Calculated properties

| formula | symmetry | case | experiment | theory | remark | result |
|---|---|---|---|---|---|---|
| BeZn$_{4}$S$_{3}$Te$_{2}$ | R3m | (11-20) surface plane, film thickness 3.9 Å | - | HSE12s | - | theoretical E$_{gap}$ 3.8 eV |
| Mg$_{2}$TaN$_{3}$ | C2/m | - | - | PET-MAD-S 1.6 (machine-learned potential) | - | volume 10 A^3/atom |
| Cu$_{5}$Sn | Cmmm | - | - | r²SCAN | - | mean density of states in a window of roughly ±0.2 eV centred on E$_{F}$ 0.278 states/eV per atom |
| CoNi2InSb | P-6m2 | (11-20) surface, 4.1 Å film | - | GGA-PBEsol | - | E$_{surf}$ 1.3 J m⁻² |
| Mg$_{4}$Pd$_{3}$ | R-3 | neutral Mg vacancy (next to 2 Mg and 6 Pd), supercell of 28 atoms | - | r²SCAN | - | mean density of states in a window of roughly ±0.4 eV centred on E$_{F}$ 0.375 states/eV per atom |
| Sc3URe8 | P3m1 | neutral Re vacancy (site 3 of 4), 36-atom cell, from the pure elements | - | PET-OMat-S (machine-learned potential) | - | ΔE$_{f}$ 2.7 eV |
| RaCuB$_{2}$O$_{5}$ | C2 | neutral B vacancy, supercell of 27 atoms | - | rev-vdW-DF2+U | - | total spin moment m$_{s}$ of the cell 4 μ_B; largest atomic spin magnetic moment 0.730 μ_B |
| Ca$_{4}$Cd$_{3}$Ag | Im-3m | - | - | r2SCAN+SOC | - | mean density of states in a window of roughly ±0.4 eV centred on E$_{F}$ 0.655 states/eV per atom |
| Ta$_{2}$Mo$_{3}$S$_{5}$Se$_{5}$ | Cm | sheet, 2 monolayers | - | rVV10 | doubtful | E$_{vac}$ − E$_{F}$ 5.7 eV |
| Ti$_{2}$IrSi$_{2}$ | P4/mbm | (100) surface plane, film thickness 9.1 Å | - | SevenNet-0 (machine-learned potential) | - | E$_{surf}$ 1.8 J m⁻² |
| SnSi$_{3}$C | Imm2 | (010) surface plane, film thickness 7.5 Å | - | PET-MAD-S 1.6 (machine-learned potential) | - | E$_{surf}$ 1.6 J m⁻² |
| SrPdTe | I4$_{1}$md | (110) surface plane, film thickness 4.7 Å | - | r2SCAN+rVV10 | - | EA 3.2 eV |
| Y$_{2}$Ni$_{3}$B$_{6}$ | Cmmm | (010) surface plane, film thickness 12.9 Å | - | r²SCAN | - | E$_{surf}$ 2.9 J m⁻² |
| CdI$_{2}$ | - | Ag-on-Cd substitution in a sheet, on 1 of 16 sublattice sites | - | HISS | - | ionization potential 6.8 eV |
| AgSbS$_{2}$ | Pnma | - | AgSbS2 (miargyrite, monoclinic, Cc): band gap = 1.72 eV (powder, diffuse reflectance spectroscopy) | HISS | - | theoretical minimum direct energy gap 2.292 eV |
| TaAs | I4$_{1}$md | Si-on-As substitution, on 1 of 18 sublattice sites | - | HSE06 | doubtful | ΔE$_{sub}$ 0.7 eV |
| Co$_{2}$NiIr$_{2}$Al$_{5}$ | Cm | - | - | MACE-MPA-0 (machine-learned potential) | - | E$_{form}$ -0.7 eV atom⁻¹ |
| NiAuSn$_{4}$ | P2$_{1}$/c | (001) surface plane, film thickness 9.9 Å | - | r²SCAN | - | mean nearest-neighbour distance 2.619 Å; slab thickness between the outermost nuclei 7.659 Å; shortest interatomic contact 2.496 Å |
| FrRb$_{2}$Br$_{3}$ | P-3m1 | neutral Fr vacancy, supercell of 24 atoms | - | r²SCAN | - | average outward relaxation of the first-neighbor shell around the defect 0.149 Å; displacement d$_{max}$ of the most displaced host atom 0.149 Å |
| SrAuAs | P-6m2 | (11-20) surface plane, film thickness 8.8 Å | - | MS-B86bl | - | ionization potential 3.2 eV |
| InSbSe2 | R-3m | (10-10) surface, 4.8 Å film | - | GGA-PBEsol | - | E$_{vac}$ − E$_{F}$ 4.5 eV |
| ZrZn$_{2}$Sb | I-4m2 | (100) surface plane, film thickness 6.0 Å | - | GGA-PBEsol | - | E$_{vac}$ − E$_{F}$ 4.1 eV |
| Ag$_{3}$In | P6$_{3}$/mmc | (0001) surface plane, film thickness 9.5 Å | - | r2SCAN+D3(BJ)+SOC | - | mean density of states in a window of roughly ±0.2 eV centred on E$_{F}$ 0.322 states/eV per atom |
| HfMnInS$_{3}$ | Cmcm | neutral In vacancy, supercell of 36 atoms | - | GGA-PBEsol | not the ground state | mean density of states in a window of roughly ±0.4 eV centred on E$_{F}$ 0.420 states/eV per atom; DOS spin polarization near E$_{F}$ -44.21 %; total spin moment m$_{s}$ of the cell 22.72 μ_B; largest atomic spin magnetic moment 3.448 μ_B |
| Co$_{2}$NiCuAl$_{4}$ | Amm2 | neutral Al vacancy (site 1 of 2), 32-site supercell, all Δμ = 0 relative to the elemental phases | - | SevenNet-l3i5 (machine-learned potential) | - | ΔE$_{f}$ 1.0 eV |
| WV$_{3}$SeTe$_{7}$ | R3m | neutral vanadium vacancy (site 2 of 3), supercell of 36 atoms | - | SOGGA | - | largest atomic spin magnetic moment 0.901 μ_B |
| CuNbO$_{3}$ | P-1 | - | CuNbO3 (monoclinic, C2/m): band gap = 2.0 eV | r²SCAN | - | theoretical E$_{gap}$ 1.3 eV |
| FeAl$_{3}$Si$_{2}$ | Pbcn | - | - | HSEsol | - | mean density of states in a window of roughly ±0.4 eV centred on E$_{F}$ 0.210 states/eV per atom |
| ScPd$_{2}$Ni | P4/mmm | - | - | MGGAC | - | mean density of states in a window of roughly ±0.4 eV centred on E$_{F}$ 0.618 states/eV per atom; DOS spin polarization near E$_{F}$ -48.91 %; largest atomic spin magnetic moment 0.423 μ_B |
| Sc$_{3}$Pt$_{3}$CuGe$_{2}$ | P-62m | (10-10) surface plane, film thickness 17.0 Å | - | HSE06 | - | theoretical E$_{gap}$ 0.0 eV |
| NaC | Immm | (010) surface plane, film thickness 10.8 Å | - | LDA | doubtful: it includes the strain energy of another functional's geometry | E$_{surf}$ 0.6 J m⁻² |
| ScRu6P4 | P-6m2 | - | - | GGA-PBEsol | - | mean density of states in a window of roughly ±0.4 eV centred on E$_{F}$ 0.468 states/eV per atom |